Computed values

* tetragonal Sc3CoPt2 (P4/mmm, tetragonal), +1.5% biaxial strain in the (001) plane, other dimensions held: DFT (PBEsol) computed VBM–CBM gap 0.00 eV
* monoclinic RuInO4 (P2_1/c, monoclinic): MACE-MPA-0 (machine-learned potential) ΔEf -1.30 eV/atom
* Ta5Ti3 (Im-3m), on the lattice of Ta5W3: DFT (r2SCAN) mean density of states in a window of roughly ±0.2 eV centred on EF 1.641 states/eV per atom
* YBi3Mo4N12 (C2): hybrid DFT (HSE06) unit cell dimension a 10.88 Å, b-axis length 9.866 Å, c 6.179 Å, density 6.682 g cm⁻³, ⟨dNN⟩ 1.909 Å, lattice angle β of the conventional cell 108.1 °
* triclinic C6H4ClNO2 (P-1, triclinic), at 1.5 GPa: HSE06+BSE binding energy of the lowest Q = 0 exciton 2.105 eV, lowest bright exciton energy 3.315 eV
* orthorhombic BaSr3O3 (Imm2, orthorhombic), +1% biaxial strain in the (001) plane: BEEF-vdW electron effective mass m* 0.30 m_e
* rhombohedral CdTi2C (R-3m, rhombohedral): PET-OMat-S (machine-learned potential) bulk modulus B0 113 GPa
* hexagonal Y3AuIn5 (P-62m, hexagonal): PBEsol+SOC computed VBM–CBM gap 0.00 eV
* SiC (P3m1): DFT-LDA GH 178.8 GPa, E_Hill 421.1 GPa, elastic stiffness coefficient c11 508.4 GPa, elastic stiffness coefficient c12 101.1 GPa, elastic stiffness coefficient c13 46.59 GPa; vs measured: SiC (4-layer polytype, P63mc): Young's modulus = 440 GPa (ceramic, mixed 4H/6H, powder with 0.22 wt% O, 3.19 g/cm3); SiC (phase not stated): shear modulus = 181 GPa (sublimed, 3.157 g/cm3)
* monoclinic Ga3Al5PAs7 (Pm, monoclinic), +1.6% uniaxial strain along [001], other dimensions held: DFT (PBEsol) electron effective mass m* 0.11 m_e
* AlSe (aluminum monoselenide), atomically thin sheet, +2% biaxial strain in its plane: DFT-LDA computed VBM–CBM gap 1.85 eV
* hexagonal Ti2SnN (P6_3/mmc, hexagonal): DFT (PBEsol) mean atomic volume 14.2 Å3/atom
* triclinic C4H5BrN2O (P-1, triclinic): rVV10 lowest Γ-point phonon frequency excluding acoustic modes (imaginary reported as negative) 35.45 1/cm
* alpha-ThSi2-type lanthanum disilicide: hybrid DFT (HSE06) (remark: doubtful: it includes the strain energy of another functional's geometry) ΔEf -0.71 eV/atom; vs measured: formation enthalpy = -183 kJ/mol (298 K)
* Ta3VMn4Co8 (Pm-3m), +0.5% biaxial strain in the (111) plane: CHGNet 0.3.0 (machine-learned potential) mean atomic volume 12.7 Å3/atom
* trigonal Ca2MnZnO2SeS (P3m1, trigonal): MACE-MPA-0 (machine-learned potential) bulk modulus B0 64 GPa
* NbWCo8 (P4/m): MACE-MPA-0 (machine-learned potential) bulk modulus B0 224 GPa
* rhombohedral ThNF (thorium nitride fluoride) (R-3m, rhombohedral): DFT (r2SCAN) computed minimum direct band gap 2.582 eV; vs measured: band gap = 3.0 eV (approximate experimental value)
* tetragonal Fe5GaPb2 (I4/mmm, tetragonal): DFT-LDA ΔEf 0.45 eV/atom
* tetragonal MnNi4 (I4/m, tetragonal): DFT (r2SCAN) lowest Γ-point phonon frequency excluding acoustic modes (imaginary reported as negative) 196.4 1/cm
* monoclinic Mn3IrRhSe8 (Cm, monoclinic), at 4 GPa: DFT-LDA (remark: not the ground state) magnetic moment per atom 0.49 μB per atom
* rhombohedral KHI2 (R-3m, rhombohedral): AM05 mean atomic volume 47.9 Å3/atom
* rhombohedral Ag3NO3Se (R3c, rhombohedral): DFT (r2SCAN) GH 10.66 GPa, E_Hill 30.06 GPa, elastic stiffness coefficient c11 81.44 GPa, elastic stiffness coefficient c12 53.33 GPa, elastic stiffness coefficient c13 42.75 GPa
* tetragonal Ti5Pt3 (P-4m2, tetragonal): EAM (force field) (remark: without LO-TO splitting) highest optical phonon frequency at Γ 425 1/cm
* tetragonal HfPtS4 (I4_1md, tetragonal): r2SCAN-L mean density of states in a window of roughly ±0.4 eV centred on EF 0.393 states/eV per atom
* monoclinic C4F12O5Sb2 (C2/c, monoclinic), at 3 GPa: rVV10 (remark: without LO-TO splitting) highest optical phonon frequency at Γ 1578 1/cm
* hexagonal PuS (plutonium monosulfide) (P6_3/mmc, hexagonal), started as wurtzite: DFT (r2SCAN) ΔEf -1.90 eV/atom; vs measured: PuS (Fm-3m): formation enthalpy = -105 kcal/mol (298 K)
* monoclinic Sr3Zn4Si2 (C2/m, monoclinic), at 6 GPa: hybrid DFT (HSE06) computed VBM–CBM gap 0.00 eV
* monoclinic SiGe5N8 (Pm, monoclinic), +5.4% shear strain between [001] and [010]: DFT (PBEsol) (remark: doubtful: two programs disagree under PBEsol) directionally averaged hole effective mass (harmonic mean) 8.636 m_e
* rhombohedral Al2B3N3As2 (R3m, rhombohedral): rev-vdW-DF2 mean atomic volume 11.1 Å3/atom
* VTa8 (I4/mmm), on the lattice of VMo8: PET-OMAD-S (machine-learned potential) bulk modulus B0 293 GPa
* MgPbBi2 (P4/mmm): MS-B86bl mean density of states in a window of roughly ±0.2 eV centred on EF 0.484 states/eV per atom, ⟨vF⟩ 9.367 10⁵ m/s